Nb3Co4B7 (Cmcm): calculated and measured properties

Volume. Calculations give 9.28 Å³/atom with the RPA on the volume (on r2SCAN's orbitals), 9.15 Å³/atom with r2SCAN+rVV10, 9.36 Å³/atom with PBE and 9.19 Å³/atom with r²SCAN. Measurements give 9.40 Å³/atom (diffraction).